DFT results

DFT (r2SCAN) predicts that Rb3NaMg4H12 [#229] has an E_form of -0.31 eV per atom.
r2SCAN+rVV10 predicts that LiThSnSb [#129] has an E_form of -0.83 eV per atom.
DFT (r2SCAN) predicts that Dy3Ni6Ga2 [#229] has an E_form of -0.56 eV per atom.
DFT (r2SCAN) gives AcRuSi3 [I4mm] an E_form of -0.64 eV per atom.
r2SCAN+rVV10 predicts that Cs4S5 [#8] has an E_form of -1.04 eV per atom.
DFT (r2SCAN) gives Sr2MnIrSi2 [#115] an E_form of -0.61 eV per atom.
r2SCAN+rVV10 predicts that NbVO5 [#62] has an E_form of -2.72 eV per atom.
DFT (r2SCAN) predicts that AcRh6GaGe3 [#187] has an E_form of -0.72 eV per atom.
DFT (r2SCAN) predicts that ErCu2Si2 [#139] has an E_form of -0.62 eV per atom.
DFT (r2SCAN) predicts that Mg3Pt2AuIn3 [#189] has an E_form of -0.55 eV per atom.
DFT (r2SCAN) predicts that La2Rh2Pb [#65] has an E_form of -0.79 eV per atom.
DFT (PBE) gives Pa3As4 [I-43d] an E_form of -1.05 eV per atom.
r2SCAN+rVV10 predicts that Ga4AlAs5 [#82] has an E_form of -0.47 eV per atom.
r2SCAN+rVV10 predicts that Ca(OH)I [#62] has an E_form of -2.03 eV per atom.
DFT (r2SCAN) gives DyNi2BeSi [P4/nmm] an E_form of -0.61 eV per atom.
r2SCAN+rVV10 predicts that ThHCl [#166] has an E_form of -1.33 eV per atom.
DFT (r2SCAN) gives Cu2WTe4 [#121] an E_form of -0.09 eV per atom.
Measurements on ZrPd (Cm) find a formation enthalpy of -122.6 kJ/mol (high-temperature mixing calorimetry at 1400 K). DFT (r2SCAN) predicts that CrB-type ZrPd has an E_form of -0.68 eV per atom.
DFT (PBEsol) predicts that SmNiGe [#109] has an E_form of -0.77 eV per atom.
DFT (r2SCAN) gives Pd2ZrAl [#166] an E_form of -0.84 eV per atom.
DFT (r2SCAN) gives α-pentalithium aluminate an E_form of -2.40 eV per atom.
DFT (PBE) gives BaCa2Au3 [#63] an E_form of -0.77 eV per atom.
r2SCAN+U gives Sr2CeNiO6 [#14] an E_form of -2.64 eV per atom.
DFT (PBE) gives CsLaOs4P4 [#123] an E_form of -0.59 eV per atom.